First-principles data

compound  space group  system  theory  result  observed
vacancy-ordered layered perovskite Cs3Bi2Br9  -  ε_[1-100] = +1.5%, uniaxial  PBEsol  electron band mass 0.37 m₀  -
Zr3Si2  P4/mbm  -  r2SCAN  enthalpy of formation -0.9 eV atom⁻¹  formation enthalpy -385 kJ/mol (298 K)
Ru6Ge2Si  P-6  (0001) biaxial strain, ε∥ = +1%, ε⊥ = 0  PW91  density of states N(E) averaged over approximately EF ± 0.2 eV 0.855 states/eV per atom; E_strained − E_unstrained 4.416 meV per atom; average in-plane stress (tensile positive) 4.729 GPa  -
Mg3SSeTe  Imm2  -  PBE  calculated min. direct gap 2.017 eV  -
Hf3Nb3C4  P3m1  5 GPa  optB88-vdW  density of states N(E) averaged over approximately EF ± 0.2 eV 0.503 states/eV per atom  -
In3AlN4  P3m1  on the lattice of Ga3AlN4  PBEsol  average nearest-neighbor distance 1.899 Å; ⟨d⟩ from the In site to its 4 NNs 1.973 Å  -
Na2VTeO6  R3  -  PBE+U  unit-cell parameter a 5.277 Å; unit cell dimension c 16.06 Å  -
GaInBN3  P3m1  -  PBE  calculated energy gap 0.7 eV  -
InBaH3  Pm-3m  keeping the LiBaH3 lattice  PBEsol  calculated energy gap 0.0 eV  -
ZnSnO2  P4mm  4 GPa  HSE06@PBE  calculated energy gap 1.4 eV  -
In2AlP3  I-4m2  -  PET-OMat-S (machine-learned potential)  bulk elastic modulus 66 GPa  -
TiWO5  Pmn21  -  r2SCAN  enthalpy of formation -2.7 eV atom⁻¹  -
TaNbCN  P3m1  -  PBE  bulk elastic modulus 313 GPa  -
cubic GaAs  -  +2% biaxial strain parallel to (110)  GFN1-xTB (tight binding)  mean atomic volume 25 Å³ per atom  unstrained GaAs (F-43m): volume 22.59 Å³/atom (diffraction)
Ga2NAs  P3m1  uniaxial ε_[11-20] = +2%, ε⊥ = 0  PBE  density of states N(E) averaged over approximately EF ± 0.2 eV 0.141 states/eV per atom; E_strained − E_unstrained 2.863 meV per atom; uniaxial stress σ (positive in tension) 2.545 GPa  -
HgCdSb  F-43m  keeping the AgCdSb lattice  LDA (VWN)  calculated energy gap 0.0 eV  -